Calculated properties

Au2GeS3 (Cc); r²SCAN+rVV10 (remark: doubtful: it includes the strain energy of another functional's geometry); ΔEf: -0.1 eV per atom
Al2TeSe (P3m1); rev-vdW-DF2; mh* (harmonic average over directions): 0.331 m₀; Hill shear modulus: 16.32 GPa; Hill Young's modulus EH: 40.71 GPa; C11: 78.02 GPa; C12: 21.27 GPa
MoWTe4 (P-6m2, No. 187), (0001) biaxial strain, ε = +1%; rev-vdW-DF2; strain along the (0001) plane normal: -0.530 %
Bi2S3, free-standing 2D crystal, isotropic in-plane strain of +1%; r2SCAN meta-GGA; mean nearest-neighbour (NN) spacing: 2.633 angstrom; height difference Δz between the highest and lowest atoms: 6.236 angstrom; minimum first-shell coordination distance d_min of Bi: 2.587 angstrom; largest Bi–ligand distance in the first coordination shell: 3.064 angstrom
AlInPAs (Pmm2, No. 25), (001) biaxial strain, ε = -3%; DFT (PBE); strain energy: 14.65 meV atom⁻¹; average in-plane normal stress (+ tensile, − compressive): -3.173 GPa
NbMoN (P3m1, No. 156); DFT (PBEsol); density ρ: 8.827 g/cm3; mean nearest-neighbour (NN) spacing: 2.110 angstrom; cell parameter a: 3.084 angstrom; lattice parameter c: 4.635 angstrom; ⟨d⟩ from the Mo site to its 3 NNs: 2.098 angstrom
ZrNF (F-43m, No. 216), +1% [001] uniaxial strain; DFT (PBEsol); computed minimum direct energy gap: 3.637 eV
Sn2Ag5Hf (Pmm2, No. 25); DFT-LDA; computed band-gap energy: 0.0 eV
Sn3PO4F3 (R3, No. 146); DFT (PBE); volume: 18 Å³ per atom [measured: volume = 17.34 Å³/atom (diffraction)]
HfNbV2O8 (P2), no spin; DFT (PBE); cell parameter a: 5.493 angstrom; lattice parameter b: 5.500 angstrom; lattice parameter c: 5.624 angstrom; density ρ: 5.599 g/cm3; mean nearest-neighbour (NN) spacing: 1.962 angstrom
SnGe3 (P-4m2, No. 115), (100) biaxial strain, ε = +2%; DFT-LDA (remark: without LO-TO splitting); highest-frequency Γ mode without LO–TO splitting: 256 cm^-1
AlMo3 (Fm-3m, No. 225); DFT (PBEsol); volume: 15 Å³ per atom
TeSe (P3221), +0.8% biaxial strain in the (0001) plane; PET-OMat-S+D3(BJ) (machine-learned potential); lowest ω_opt(Γ) (< 0 if imaginary): 43.71 cm^-1
SnCSi2O8 (P3m1, No. 156); DFT (PBE); electron effective mass: 0.76 m₀
BiSnLi (F-43m, No. 216); PET-OMat-S (machine-learned potential); volume: 32 Å³ per atom
AlGaMnS4, free-standing 2D crystal, ΔL/L0 = +4.5% along the in-plane direction orthogonal to a shortest lattice vector, other dimensions clamped; DFT (PBE) (remark: doubtful); work function φ: 3.8 eV
Ga2InYN4 (Pmmm, No. 47), under an applied pressure of 15 GPa; vdW-DF (remark: doubtful); mean density of states in a window of roughly ±0.2 eV centred on EF: 0.123 states/eV per atom
CoNiSnSi (P4mm), -1.5% biaxial strain in the (001) plane; AM05; mean Fermi velocity ⟨vF⟩: 3.421 10⁵ m/s; strain energy: 2.330 meV atom⁻¹; average in-plane normal stress (+ tensile, − compressive): -1.733 GPa
InAg2Au (P-6m2, No. 187); DFT (PBE); mean density of states in a window of roughly ±0.2 eV centred on EF: 0.266 states/eV per atom
B4N3Sb (P-6m2); r²SCAN+D3(BJ) (remark: doubtful: it includes the strain energy of another functional's geometry); ΔEf: 1.2 eV per atom
Al4PAs2Sb (Cm, No. 8); DFT (PBEsol); ⟨d⟩ from the Al site to its 4 NNs: 2.489 angstrom
V2ScCa4O9 (Fmm2, No. 42); PBE+U; cell parameter a: 5.298 angstrom; lattice parameter b: 28.32 angstrom; lattice parameter c: 5.458 angstrom
Al2B3N3P2 (Cm), at 20 GPa; DFT (PBE) (remark: doubtful); electron effective mass: 0.59 m₀
Sn2PbBaO6 (Pm, No. 6); DFT (PBEsol); volume: 14 Å³ per atom